Computed values

vdW-DF-cx run on half-Heusler YNiSb finished: lattice constant a = 6.283 Å [observed: a = 6.312 Å (diffraction)]
r²SCAN+rVV10 run on orthorhombic YF3 (Pnma) finished: cohesive energy per atom = 6.29 eV/atom [observed: cohesive energy 6.14 eV per atom (heats of formation)]
HSE06 run on ScAlO3 perovskite (Pnma) finished: lattice constant a = 5.213 Å, lattice constant b = 7.205 Å, lattice parameter c = 4.924 Å [observed: a = 5.232, b = 7.205, c = 4.937 Å (283 K, diffraction, on the paper's own axes)]
HSE06 run on Li2WO3(TeO3) (P21/c) finished: lattice constant a = 5.382 Å, lattice constant b = 13.079 Å, lattice parameter c = 8.512 Å, unit-cell angle β = 124.86 °
SCAN run on VMoO5 (#85) (remark: in its own antiferromagnetic order) finished: net spin moment = 0.00 μB/atom
PBEsol run on WAl4 (#8) finished: lattice constant a = 5.243 Å, lattice constant b = 17.684 Å, lattice parameter c = 5.203 Å, unit-cell angle β = 99.91 °
B3LYP run on Fe2P-type Ni2P finished: E_form = -0.40 eV/atom [observed: formation enthalpy -184.9 kJ/mol (hexagonal, 298 K)]
r²SCAN0 run on Dy3Ga5O12 garnet (remark: 4f levels left out) finished: calculated minimum direct energy gap = 6.60 eV
SCAN run on Cs2AgInCl6 double perovskite (Fm-3m) finished: average volume per atom = 28.8 Å³/atom [observed: volume 28.68 Å³/atom (213 K, diffraction)]
HSE06+D3 run on KH3Se2O6 (#60) finished: E_form = -1.09 eV/atom [observed: formation enthalpy -1329.1 kJ/mol, or -1.1479 eV/atom (polycrystal, 298.15 K, solution calorimetry)]
rev-vdW-DF2 run on Ba5Ta4O15 (#164) finished: lattice constant a = 5.801 Å, lattice parameter c = 11.831 Å [observed: a = 5.776, c = 11.82 Å (5H)]
LAK run on CoGa3 (#136) finished: lattice constant a = 6.310 Å, lattice parameter c = 6.604 Å [observed: a = 6.23, c = 6.431 Å (tetragonal)]
PBE+D3 run on Cs2MgSn3Se8 (P212121) finished: average volume per atom = 32.9 Å³/atom [observed: volume 33.29 Å³/atom (293 K, diffraction)]
vdW-DF-cx run on Ba2GdInTe5 (#36) finished: spin magnetic moment of Gd = 6.90 μB
BEEF-vdW run on HgCr2S4 (Fd-3m) finished: spin magnetic moment of Cr = 2.80 μB [observed: ordered moment 2.71 μB (for Cr, 4.2 K)]
r²SCAN0 run on clathrate-I Ba4Au3Ge20 finished: average volume per atom = 23.2 Å³/atom [observed: volume 23.32 Å³/atom (diffraction)]
SCAN run on α-WCl6 finished: average volume per atom = 26.6 Å³/atom [observed: volume 25.50 Å³/atom (diffraction)]
LAK run on NbBr5 (#2) finished: lattice constant a = 6.600 Å, lattice constant b = 7.178 Å, lattice parameter c = 9.789 Å, lattice angle α = 108.64 °, unit-cell angle β = 90.94 °, lattice angle γ = 116.29 °
HSE06 run on CuP2 (#14), using the r²SCAN-relaxed structure finished: calculated minimum direct energy gap = 1.56 eV
optB88-vdW run on NbMn2 Laves phase finished: E_form = -0.18 eV/atom [observed: formation enthalpy -45.2 kJ/mol (at 298 K, by drop calorimetry)]
LAK run on rutile RuO2 finished: average volume per atom = 10.9 Å³/atom [observed: volume 10.45 Å³/atom (diffraction)]
HSE06 run on Cs2HfF6 (#164) finished: E_form = -3.58 eV/atom
an optimally tuned hybrid with spin-orbit coupling run on chalcopyrite LiGaTe2 (#122), at the r2SCAN+rVV10 geometry finished: calculated minimum direct energy gap = 2.85 eV [observed: band gap 2.31 eV (chalcopyrite)]
optB88-vdW run on ZrCl3 (#193) finished: spin magnetic moment of Zr = 0.00 μB
B3LYP run on olivine-type LiMgPO4 finished: calculated Eg = 7.82 eV
LDA run on rhombohedral CrBr3 (remark: the highest polar mode's) finished: νTO(Γ) = 305 cm⁻¹
r²SCAN run on NiSO4 (#63) finished: average volume per atom = 10.6 Å³/atom [observed: volume 10.68 Å³/atom (diffraction)]
r²SCAN+D3 run on wurtzite CdSe (remark: the highest of several in any direction) finished: LO phonon frequency at Γ = 207 cm⁻¹ [observed: zone-centre LO phonon 26.1 meV, or 211 cm⁻¹ (bulk)]
HSE06, corrected for spin-orbit coupling run on PbAlO(BO3) (#62) finished: E_form = -2.35 eV/atom
HSE06 run on Sc2Co (#140) finished: spin magnetic moment of Sc = 0.45 μB, spin magnetic moment of Co = 1.70 μB
r²SCAN run on D022 TaAl3 finished: lattice constant a = 3.838 Å, lattice parameter c = 8.511 Å [observed: a = 5.433 Å (D0_22, enlarged cell, a is sqrt2 times conventional)]
optB86b-vdW run on Al2W3O12 (Pbcn) (remark: without LO-TO splitting) finished: ω_max(Γ) = 1033 cm⁻¹